Computed values

Q: What does r2SCAN give for HfNb3N2 (P4mm)?
A: The ΔHf is -1.0 eV atom⁻¹.

Q: What does TM give for Ga2CrTeO8 (Cmmm) (+2.4% biaxial strain in the (001) plane, other dimensions held)?
A: The net magnetic moment μ is 0.2 Bohr magnetons per atom.

Q: What does PET-MAD-S 1.6 (machine-learned potential) give for CaLaCuSSe2 (Cmcm)?
A: The ΔHf is -1.8 eV atom⁻¹.

Task: estimate the AM05 result for Ba3ScBi2O9 (P-3m1) (remark: doubtful: it includes the strain energy of another functional's geometry).
Answer: ΔHf -2.2 eV atom⁻¹

Task: estimate the MN12-L result for IrO2 (R-3m).
Answer: average band velocity magnitude at EF 2.400 10⁵ m/s

Task: estimate the r2SCAN-L result for Lu2SnO (P4/nmm).
Answer: DOS near EF (about ±0.2 eV) 0.131 states/eV per atom

Q: What does PBEsol give for Pb2AlNbO6 (Fm-3m)?
A: The lowest optical-branch frequency at the BZ center (negative for an imaginary mode) is 18.14 cm-1.

Q: What does r2SCAN give for BaMgIn3 (I-4m2) (under uniaxial strain of -1.5% in the [100] direction)?
A: The DOS near EF (about ±0.2 eV) is 0.299 states/eV per atom.

Q: What does PBEsol+SOC give for Pt7Co (Fm-3m) (remark: doubtful)?
A: The net magnetic moment μ is 0.4 Bohr magnetons per atom.

Q: What does PBEsol give for Ag3Au3In2 (C2) (+3% biaxial strain in the (001) plane)?
A: The DOS near EF (about ±0.4 eV) is 0.305 states/eV per atom and the mean in-plane stress σ∥ (positive = tensile) is 3.050 GPa.

Task: estimate the r2SCAN result for Ti3Si5Ge (C2) (-2.25% uniaxial strain along [100], other dimensions held).
Answer: average nearest-neighbor distance 2.558 Å, shortest Si–X distance (X in the first shell) 2.534 Å and maximum distance from Si to its first-shell neighbors 2.806 Å

Task: estimate the PET-OMat-S (machine-learned potential) result for Ti4AlSiC2 (P-6m2).
Answer: cell volume per atom 13 Å³/atom

Task: estimate the PBEsol result for Na2YAsO4 (P2/m) (remark: without LO-TO splitting).
Answer: highest phonon wavenumber at q = 0 (without LO–TO splitting) 507 cm-1

Q: What does PBEsol+DMFT give for La2MnCo3P4 (P-4m2) (fixed La2MnIr3P4 cell)?
A: The largest paramagnetic-state d-shell local moment at long times is 2.982 μ_B and the instantaneous d-shell moment (maximum over sites) is 3.269 μ_B.

Q: What does r2SCAN give for Sr2Pt3CuSn4 (P-4m2)?
A: The DOS near EF (about ±0.2 eV) is 0.409 states/eV per atom.

Task: estimate the HSE06+D3 result for C7Cl5N (Pc) (remark: doubtful).
Answer: harmonic mean of the directional hole effective masses 3.233 m_e

Task: estimate the rev-vdW-DF2 result for SnPt2O6 (C2/m) (+3% shear strain between [001] and [010]) (remark: doubtful).
Answer: harmonic mean of the directional hole effective masses 2.091 m_e

Q: What does r2SCAN+rVV10 give for C6H4ClN3 (P-1) (at 1.5 GPa)?
A: The electron effective mass is 3.08 m_e.

Q: What does r2SCANh give for LiY2RuO6 (C2/m) (at 20 GPa)?
A: The calculated band gap is 1.7 eV.

Q: What does HSE06 give for MoO3-II (strained +1.5% in shear between [100] and [010])?
A: The calculated band gap is 3.2 eV.
Measurements on unstrained MoO3 (orthorhombic alpha-MoO3, Pnma) find a band gap of 3.2 eV.

Q: What does PBEsol give for HfTiO4 (P-421m)?
A: The cell parameter a is 4.703 Å, the lattice constant c is 6.149 Å, the density ρ is 7.088 g/cm^3, the average nearest-neighbor distance is 1.969 Å, the shortest Ti–X distance (X in the first shell) is 1.941 Å and the maximum distance from Ti to its first-shell neighbors is 2.004 Å.
Measurements on HfTiO4 (Pbcn) find a density of 7.21 g/cm³.

Task: estimate the CAM-B3LYP result for Cu2ZnHfS4 (Pmn21).
Answer: calculated Eg (direct) 5.462 eV

Task: estimate the PBEsol result for Föppl-structure LiO (initially P63/mmc).
Answer: ΔHf -1.5 eV atom⁻¹
Experiment gives LiO (P63/mmc) a formation enthalpy of -634.3 kJ/mol for Li2O2, or -1.644 eV/atom (298.15 K).

Task: estimate the HSE12s result for LaLuNi4Ga2 (P-6m2).
Answer: lowest optical-branch frequency at the BZ center (negative for an imaginary mode) 53.05 cm-1

Q: What does PET-MAD-S 1.6+D3(BJ) (machine-learned potential) give for C5H10N2O7P2 (P-1)?
A: The cell volume per atom is 9 Å³/atom.
Measurements on C5H10N2O7P2 (P-1) find a volume of 9.14 Å³/atom (298 K, diffraction).

Task: estimate the PBEsol result for SrNiCl6 (R-3).
Answer: electron effective mass 1.90 m_e

Task: estimate the rMS-RPBEl result for HfPdRuGa (F-43m) (fixed HfPdNiGa cell).
Answer: calculated band gap 0.0 eV

Q: What does PBEsol give for U2CoPtGa (Pmc21)?
A: The calculated band gap is 0.0 eV.

Task: estimate the HSE06+D3(BJ) result for C4H6N4O3S2 (P-1).
Answer: electron effective mass 2.72 m_e

Q: What does LAK give for CrAl2 (Pnma) (collinear AFM, moments changing sign from one (010) plane to the next)?
A: The DOS near EF (about ±0.4 eV) is 0.425 states/eV per atom and the maximum local spin moment is 3.223 μ_B.

Task: estimate the r2SCAN result for YGeTaO6 (P42nm) (on the lattice of ScGeTaO6).
Answer: calculated Eg (direct) 3.315 eV

Q: What does AM05 give for CaInCl3 (R3m)?
A: The electron effective mass is 0.67 m_e.